{"compound": "Li3AgCl4", "space_group": "R3m", "system": "-1% biaxial strain in the (0001) plane", "method": "PBEsol", "cell volume per atom [Å^3/atom]": 21}
{"compound": "ScTi2N2", "space_group": "Immm", "method": "PBEsol", "calculated VBM–CBM gap [eV]": 0.0}
{"compound": "SnSe2O6", "space_group": "P2_1/c", "system": "+2.4% biaxial strain parallel to (100), zero out-of-plane strain", "method": "HSE06", "avg. NN distance rNN [Å]": 1.736, "shortest O–neighbor distance in the first coordination shell [Å]": 1.689, "longest O–X distance (X = first-shell neighbor) [Å]": 1.705}
{"compound": "ZrNbBi", "space_group": "I4/mmm", "method": "HSE06", "E_form [eV atom⁻¹]": -0.3}
{"compound": "ZnSnF6", "space_group": "P312", "method": "LDA", "cell volume per atom [Å^3/atom]": 12, "experiment": "ZnSnF6 (R-3): volume 13.55 Å³/atom (diffraction)"}
{"compound": "BaCdAu2Ga", "space_group": "I-4m2", "method": "AM05", "E_form [eV atom⁻¹]": -0.5}
{"compound": "Mn3Pt2", "space_group": "P4/mmm", "system": "-2% [100] uniaxial strain", "method": "PET-OMat-S (machine-learned potential)", "remark": "not the ground state", "cell volume per atom [Å^3/atom]": 14}
{"compound": "AgInSn", "space_group": "Ima2", "method": "PET-OMAD-S (machine-learned potential)", "VRH shear modulus G [GPa]": 19.52, "VRH Young's modulus [GPa]": 53.15, "Poisson's ratio νH in the Hill approximation": 0.362, "polycrystalline P-wave velocity [km s⁻¹]": 3.249, "transverse acoustic velocity vT in polycrystalline form [km s⁻¹]": 1.512, "θD from elastic constants [K]": 180.6}
{"compound": "Cr2Mn3Al", "space_group": "P4/mmm", "system": "+1.5% biaxial strain in the (001) plane", "method": "r²SCAN", "lattice parameter a [Å]": 2.851, "cell parameter along the c axis [Å]": 8.451, "density [g cm⁻³]": 7.150, "avg. NN distance rNN [Å]": 2.415, "shortest Cr–neighbor distance in the first coordination shell [Å]": 2.367, "longest Cr–X distance (X = first-shell neighbor) [Å]": 2.472}
{"compound": "W2TiMoSe8", "space_group": "Pmm2", "system": "+1.5% shear strain between [010] and [100]", "method": "HSE06", "calculated VBM–CBM gap [eV]": 0.0}
{"compound": "In2Bi2Se5", "space_group": "P-3m1", "system": "under biaxial strain of -1.5% in the (0001) plane", "method": "BEEF-vdW", "remark": "without LO-TO splitting", "highest optical phonon frequency at Γ [cm^-1]": 166}
{"compound": "Zr2RuZn2", "space_group": "I4/mmm", "method": "r²SCAN", "calculated VBM–CBM gap [eV]": 0.0}
{"compound": "HfV2CN2", "space_group": "I4mm", "method": "HSE06", "D(E) averaged from about 0.2 eV below to about 0.2 eV above EF [states/eV per atom]": 0.346}
{"compound": "InGa2AlAs4", "space_group": "I-42m", "method": "SevenNet-0 (machine-learned potential)", "E_form [eV atom⁻¹]": -0.4}
{"compound": "Ga4PAsSb2", "space_group": "Pmm2", "system": "+1.5% [010] uniaxial strain", "method": "SevenNet-0+D3(BJ) (machine-learned potential)", "remark": "without LO-TO splitting", "highest optical phonon frequency at Γ [cm^-1]": 308}
{"compound": "hafnium trisulfide", "space_group": "P2_1/m", "system": "+4.5% [010] uniaxial strain", "method": "r2SCAN+D3(BJ)", "cell volume per atom [Å^3/atom]": 21}
{"compound": "Cu2ScGaS4", "space_group": "I-4", "method": "MACE-MPA-0 (machine-learned potential)", "E_form [eV atom⁻¹]": -0.9}
{"compound": "AgZnVSO3", "space_group": "P1", "method": "r²SCAN", "E_form [eV atom⁻¹]": -1.6}
{"compound": "In2Ga2Sb3As", "space_group": "P3m1", "system": "under biaxial strain of -3% in the (0001) plane", "method": "PET-MAD-S 1.6 (machine-learned potential)", "remark": "without LO-TO splitting", "highest optical phonon frequency at Γ [cm^-1]": 228}
{"compound": "YTiPt", "space_group": "P4/nmm", "method": "AM05", "E_form [eV atom⁻¹]": -0.8}
{"compound": "LiIrS2", "space_group": "P3m1", "method": "r²SCAN", "electron effective mass [m0]": 0.51}
{"compound": "LaZnAl", "space_group": "Imma", "method": "SCAN+rVV10", "E_form [eV atom⁻¹]": -0.5}
{"compound": "Ga3AlP2Sb2", "space_group": "P3m1", "method": "SCAN", "D(E) averaged from about 0.2 eV below to about 0.2 eV above EF [states/eV per atom]": 0.032}
{"compound": "K2NaH2F", "space_group": "Cm", "system": "under biaxial strain of +2.4% in the (001) plane", "method": "r2SCAN+D3(BJ)", "average electronic part of the relative permittivity": 2.407, "mean long-wavelength refractive index": 1.552}